Formula, Symmetry, System, Method, Remark, Result, observed
IrS2, Pnma, -, r2SCAN0, -, a 19.724 Å; unit cell dimension b 3.558 Å; length of lattice vector c 5.615 Å, "a = 19.791, b = 3.567, c = 5.624 Å (diffraction, on the paper's own axes)"
orthorhombic ZnSiN2, -, -, PBE, -, unit cell dimension b 6.305 Å; length of lattice vector c 5.069 Å, "a = 5.246, b = 6.28, c = 5.022 Å (powder XRD, on the paper's own axes)"
SnF4, I4/mmm, -, HSEsol, -, formation energy per atom -2.50 eV/atom, formation enthalpy -1188 kJ/mol (298.15 K)
cubic perovskite CsCaCl3, Pm-3m, -, AM05, -, a 5.415 Å, "a = 5.399 Å (cubic perovskite, 260 K, neutron powder diffraction)"
AlB2-type VB2, P6/mmm, -, BEEF-vdW, -, bulk modulus B0 285 GPa, bulk modulus 322 GPa
perovskite YFeO3, -, -, PBEsol, -, static dielectric constant 57.1, -
thortveitite-type Mn2P2O7, C2/m, -, RPBE, -, formation energy per atom -1.85 eV/atom, -
Cd2SiO4, Fddd, -, SCAN, -, bulk modulus B0 130 GPa, "bulk modulus 119.5 GPa (by diffraction, on a single crystal)"
body-centered cubic Mo, -, -, PBE, -, net magnetic moment μ 0.00 Bohr magnetons per atom, -
B2 TiNi, -, structure relaxed at the r²SCAN level, RPA, -, cohesive energy E_coh 4.76 eV/atom, -
antifluorite Na2S, Fm-3m, -, BEEF-vdW, -, shear modulus of a randomly oriented polycrystal 19.4 GPa; Young's modulus (isotropic average) 47.8 GPa; polycrystalline Poisson's ratio ν 0.233; C11 55.8 GPa; C12 16.8 GPa; C13 16.8 GPa, "C11 81.4 GPa (antifluorite), C12 33.4 GPa (antifluorite)"
Re2O7, P212121, -, revPBE, it relaxed far from the starting structure, cell volume per atom 20.9 Å^3/atom, volume 14.38 Å³/atom (diffraction)
CoPS3, C2/m, -, MS2, -, Co spin moment 0.87 μ_B, "ordered moment 3.4 μB (monoclinic layered van der Waals, for Co, neutron diffraction)"
hercynite (FeAl2O4), -, -, rev-vdW-DF2, -, Fe spin moment 3.14 μ_B, -
NaInTe2, I4/mcm, -, RPBE, -, calculated bandgap energy 0.75 eV, -
Pd2ZrGa, Fm-3m, -, r2SCAN0, -, a 6.385 Å, "a = 6.375 Å (polycrystal, powder XRD)"